DFT results

At the PBEsol+DMFT level, ScMnSi (Pnma) (on the lattice of ScMnGe) shows a largest screened d-shell local moment in the paramagnetic phase of 2.192 Bohr magnetons and a maximum instantaneous local moment of a d shell of 2.803 Bohr magnetons. According to r2SCAN, Hf2Nb2B3 (C2/m) (+2% biaxial strain in the (001) plane) has a longest B bond length in the first coordination shell of 2.468 Å and an εzz (z normal to the (001) plane) of -1.419 %. At the AM05 level, Sr₂S₃ (P-1, #2) shows a volume per atom of 25.7 Å3/atom. At the r2SCAN+rVV10 level, MnBa₂TeO₆ (P4/mmm, #123) shows a near-Fermi-level density of states (DOS, window half-width ≈ 0.2 eV) of 0.096 states/eV per atom, a near-EF spin polarization of 36.19 % and a maximum spin magnetic moment on a single atom of 3.665 Bohr magnetons. When MnBa2TeO6 (Fm-3m) is measured, the ordered moment is 4.34 μB (for Mn, 2.1 K, neutron powder diffraction). At the PBEsol+D3(BJ) level, HgCdSe₂ (P-4m2, #115) shows a stiffness matrix element C44 of 16.47 GPa, a νH of 0.415, a polycrystalline longitudinal sound velocity of 3.353 km s⁻¹, a speed of sound (shear waves, polycrystal) of 1.281 km s⁻¹ and a Debye temperature from elastic constants of 143.5 K. According to PET-OMAD-S+D3(BJ) (machine-learned potential), C₇H₁₁NO₄ (P2₁, #4) (at 4 GPa) has a lowest zone-centre optic mode frequency (negative when imaginary) of 48.12 1/cm. At the LDA level, NaAg2YCl6 (R3) shows an electron effective mass m* of 0.39 m0. According to Tersoff (force field), SC16 GaAs (-3% uniaxial strain along [111]) has an energy relative to the unstrained structure of -1.380 meV per atom and a σ (uniaxial, tension positive) of 1.174 GPa. According to HSE06, SrCu2AsF8 (P-1) has a magnetic moment of 0.08 μB per atom. According to CAM-B3LYP, TiP₂O₆F₂ (P-3, #147) (at 1 GPa) has a computed minimum direct band gap of 7.794 eV. According to PBEsol, a sheet of Sn2HfS6 has an E_f of -0.78 eV atom⁻¹. According to PET-OMAD-S (machine-learned potential), Cu2ZnGeSe4 (Pmn21) (-0.8% biaxial strain in the (100) plane) has an energy relative to the unstrained structure of 1.005 meV per atom and an average in-plane normal stress (+ tensile, − compressive) of -0.934 GPa. At the PBEsol level, NiTiSi₃ (Cmmm, #65) shows a volume per atom of 14.0 Å3/atom. At the r2SCAN level, InRbI₄O₁₂ (C2, #5) (+0.5% biaxial strain in the (001) plane) (remark: doubtful) shows a harmonic average of the effective mass of holes over crystal directions of 3.007 m0. According to HSE06, Mo₂Zr₃HfSi₄ (Cm, #8) (remark: doubtful: it includes the strain energy of another functional's geometry) has a ΔE vs. Amm2 order of 0.234 meV per atom. According to MS2, Li₅PO (P4/mmm, #123) has a harmonic average of the effective mass of holes over crystal directions of 0.412 m0.